How well do first-principles methods describe rock-salt RbBr (Fm-3m)?

Longitudinal speed of sound. Calculations give 2.88 km/s with LAK, 2.68 km/s with optB86b-vdW, 2.55 km/s with vdW-DF-cx, 2.74 km/s with r2SCAN+rVV10, 2.603 km/s with DFT-PBEsol, 2.819 km/s with DFT (LDA), 2.53 km/s with DFT-PBE, 2.505 km/s with PET-OMAD-S (machine-learned potential), 2.48 km/s with revPBE+D3, 2.69 km/s with r2SCAN+D4, 2.37 km/s with RPBE, 2.76 km/s with rVV10, 2.66 km/s with DFT (r2SCAN) and 2.64 km/s with MS2. In the lab it is 2.585 km/s (rock salt, single crystal, 295 K, Hill average of single-crystal constants, ultrasonic pulse), 2.58 km/s (B1, polycrystal), 2.59 km/s (at 298 K) and 2.587 km/s (NaCl structure, polycrystal, derived from elastic constants and density, VRH average).

Poisson's ratio. Calculations give 0.275 with hybrid DFT (HSE06), 0.288 with vdW-DF2, 0.286 with DFT-PBEsol, 0.283 with MS2, 0.274 with DFT-PBE, 0.256 with RPBE, 0.279 with vdW-DF-cx, 0.298 with HSE06+D3, 0.272 with BEEF-vdW, 0.269 with PET-OMAD-S (machine-learned potential), 0.307 with DFT (LDA), 0.275 with PBE0, 0.258 with BLYP and 0.284 with DFT (r2SCAN). In the lab it is 0.297 (rock salt, single crystal, 300 K, Hill average of measured single-crystal constants, ultrasonic pulse), 0.298 (NaCl structure, polycrystal, 298 K, Voigt-Reuss-Hill average of single-crystal constants, from single-crystal elastic constants), 0.296 (298 K, adiabatic, Hill average of single-crystal elastic constants, ultrasonic) and 0.301 (rock salt, single crystal, 300 K, Hill average of measured single-crystal constants, ultrasonic pulse).

Electronic dielectric constant. Calculations give 2.32 with B3LYP, 2.56 with r2SCAN+rVV10 with independent particles and HSE06's gap, on the r2SCAN+rVV10 structure, 2.38 with r2SCANh, 2.41 with DFT (r2SCAN), 2.73 with DFT (LDA), 2.34 with r2SCAN0, 2.45 with r2SCAN, on the r2SCAN+rVV10 structure, 2.36 with hybrid DFT (HSE06), 2.298 with RPBE, 2.46 with DFT-PBE, 2.36 with PBE0, 2.53 with PBE+D3, 2.589 with DFT-PBEsol and 2.45 with HSEsol. Measurements give 2.4 (rock salt), 2.36, 2.33 (rock-salt, square of optical refractive index) and 2.3 (square of refractive index).

Debye temperature. Calculations give 131 K with optB88-vdW, 133 K with r2SCAN+rVV10, 139 K with LAK, 134 K with r2SCAN+D4, 148.4 K with DFT (LDA), 129 K with BLYP, 136 K with PBE0, 138.1 K with DFT-PBEsol, 133 K with vdW-DF2, 135 K with B3LYP, 133 K with DFT (r2SCAN), 132 K with rev-vdW-DF2, 133.4 K with DFT-PBE and 137 K with hybrid DFT (HSE06). Measurements give 131 K (calorimetric, low-temperature limit).

Static dielectric constant. Calculations give 6.788 with RPBE, 4.7 with r2SCAN+D4, 4.53 with r2SCAN and r2SCAN+rVV10, 5.08 with PBE+D3, 4.85 with DFT (LDA), 6.74 with revPBE, 5.32 with PBE0, 5.33 with hybrid DFT (HSE06), 5.674 with DFT-PBE, 5.29 with DFT-PBEsol, 5.2 with revPBE+D3, 4.792 with DFT (r2SCAN), 4.6 with r2SCAN+D3 and 4.48 with r2SCAN+rVV10. Measurements give 4.7 (NaCl type), 4.87 (NaCl structure, 300 K) and 4.83 (300 K).